Simulation summary

| formula | symmetry | case | method | remark | result | lab value |
|---|---|---|---|---|---|---|
| C12H10Cl2HgN2O4 | No. 2 | external pressure of 2 GPa | rVV10 | - | average volume per atom 10.1 Å³ per atom | C12H10Cl2HgN2O4 (P-1) at ambient pressure: volume = 11.63 Å³/atom (298 K, diffraction) |
| SrY3Mg4 | No. 123 | - | hybrid DFT (HSE06) | - | ΔHf -0.08 eV per atom | - |
| SnPtNi6 | No. 123 | - | DFT (r2SCAN) | - | net magnetic moment μ 0.35 Bohr magnetons per atom | - |
| BaPdAs | No. 187 | - | SOGGA | doubtful: the average over energy may be far from the value at the Fermi level itself, and can even change the other way | DOS within ~0.2 eV of EF 0.653 states/eV per atom | - |
| C6Br3F3 | C2/c | - | rev-vdW-DF2 | - | ΔHf -0.41 eV per atom | - |
| Mg2ZrSnO6 | R3 | - | rigid-ion Morse (force field) | - | single-crystal elastic constant C44 110.3 GPa; VRH Poisson's ratio 0.274; polycrystalline P-wave velocity 7.823 km/s; vt (polycrystal) 4.363 km/s; Debye temperature from elastic constants 641.1 K | - |
| Sn3SeTe2 | P-3m1 | +0.5% uniaxial strain along [0001] | DFT (r2SCAN) | - | mean transverse normal strain -0.153 % | - |
| 6H-SiC | - | shear strain of +3.6% between the [11-20] and [1-100] directions | GLLB-SC | - | conduction-band effective mass 0.52 m₀ | unstrained SiC (6H, P63mc): electron mass = 0.69 m_e |
| La2RhIn4Ge2 | No. 139 | - | AM05 | - | calculated energy gap 0.00 eV | - |
| MgTi3Ru4 | No. 166 | (0001) in-plane biaxial strain of +2% | PET-OMat-S (machine-learned potential) | - | E_strained − E_unstrained 9.660 meV/atom; mean in-plane stress (negative in compression) 5.157 GPa | - |
| BaScAuTe3 | No. 63 | (001) in-plane biaxial strain of -0.8% | DFT (r2SCAN) | - | E_strained − E_unstrained 1.187 meV/atom; mean in-plane stress (negative in compression) -0.789 GPa | - |
| Ag2CuSnTe4 | No. 39 | - | DFT-PBEsol | - | DOS within ~0.4 eV of EF 0.438 states/eV per atom; energy relative to the I-42m ordering -5.404 meV/atom | - |